Calculated properties

| Crystal | Symmetry | System | Functional | Remark | Computed energy band gap [eV] | measured |
|---|---|---|---|---|---|---|
| BaPbZr₂O₆ | No. 123 | uniaxial [001] strain of +0.8% | RPBE | - | 3.36 | - |
| CuCoPtNi | No. 47 | +0.75% isotropic strain within the (100) plane | GGA-PBE | - | 0.00 | - |
| Ba₂LaNbO₆ | No. 12 | - | GGA-PBE | - | 3.19 | - |
| BaMn₂Sb₂ | No. 139 | - | SCAN | not the ground state | 0.00 | band gap = 0.41 eV (tetragonal ThCr2Si2-type, four-probe electrical resistivity) |
| Cd3Zn3STe5 | Cm | - | HSE06@PBE | - | 1.45 | - |
| Ag₄SrSe₂I₂ | No. 123 | - | GGA-PBEsol | - | 0.90 | - |
| InBPAs | No. 46 | - | HSE | - | 0.70 | - |
| MgSnZn₂O₄ | No. 12 | external pressure of 8 GPa | HSE06@PBE | - | 1.11 | - |
| As₄P₃I₃ | - | freestanding sheet | HSE06@PBE | - | 0.60 | - |
| CuZr | No. 221 | +3% isotropic strain within the (111) plane | rSCAN | - | 0.00 | - |
| SiGe₃N₄O₂ | No. 1 | uniaxial [010] strain of +0.8% | PBE0@PBE | - | 5.28 | - |
| Ge₅Si₇ | No. 8 | +0.5% isotropic strain within the (001) plane | GFN1-xTB (tight binding) | - | 0.29 | - |
| MnZnS₂ | No. 8 | +1% isotropic strain within the (001) plane | HSE | - | 2.97 | - |
| BaSrZr₂O₆ | No. 123 | - | r²SCAN+rVV10 | - | 3.77 | - |
| SrCaTiSnO6 | I-4 | -0.5% biaxial strain in the (100) plane | GGA-PBE | - | 2.95 | - |
| VMoN₂ | No. 123 | lattice fixed to that of HfMoN₂ | HSE | doubtful | 0.00 | - |